Computed values

Task: estimate the PBEsol result for tetragonal SrEu4Mg (space group P4/mmm, #123) (remark: without LO-TO splitting).
Answer: highest optical phonon frequency at Γ 186 1/cm

Task: estimate the PET-OMat-S (machine-learned potential) result for Ni6Ge2Si (space group P-62m) (remark: without LO-TO splitting).
Answer: highest optical phonon frequency at Γ 390 1/cm

Q: What does HSE06+D3(BJ) give for triclinic C9H5F3MoO3 (space group P1, #1) (remark: without LO-TO splitting)?
A: The highest optical phonon frequency at Γ is 3296 1/cm.
When it is measured, the highest zone-centre phonon is 3126 cm⁻¹ (ATR infrared spectroscopy).

Q: What does PET-OMat-S (machine-learned potential) give for monoclinic PbSn4Te5 (space group C2/m, #12) (remark: without LO-TO splitting)?
A: The highest optical phonon frequency at Γ is 111 1/cm.

Task: estimate the BEEF-vdW result for hexagonal Na3Ba3As2Bi (space group P-62m, #189) (remark: without LO-TO splitting).
Answer: highest optical phonon frequency at Γ 229 1/cm

Task: estimate the PET-OMat-S (machine-learned potential) result for FeCo4Pd (space group P3m1) (remark: without LO-TO splitting).
Answer: highest optical phonon frequency at Γ 273 1/cm

Task: estimate the SevenNet-0 (machine-learned potential) result for triclinic Sc2Ta2BC2 (space group P1, #1) (remark: without LO-TO splitting).
Answer: highest optical phonon frequency at Γ 632 1/cm

Task: estimate the rev-vdW-DF2 result for rhombohedral Ag2TiCl6 (space group R-3, #148) (remark: without LO-TO splitting).
Answer: highest optical phonon frequency at Γ 313 1/cm

Task: estimate the vdW-DF result for tetragonal RhPtAl2 (space group P4/mmm, #123) (remark: without LO-TO splitting).
Answer: highest optical phonon frequency at Γ 296 1/cm

Task: estimate the PET-OMAD-S (machine-learned potential) result for monoclinic Cs2Hg2Se3 (space group C2/m, #12) (remark: without LO-TO splitting).
Answer: highest optical phonon frequency at Γ 186 1/cm

Task: estimate the SevenNet-0 (machine-learned potential) result for orthorhombic Y2Cu2Al (space group Cmmm, #65) (remark: without LO-TO splitting).
Answer: highest optical phonon frequency at Γ 201 1/cm

Task: estimate the SevenNet-l3i5 (machine-learned potential) result for triclinic Al7N3Sb2As2 (space group P1, #1) (remark: without LO-TO splitting).
Answer: highest optical phonon frequency at Γ 497 1/cm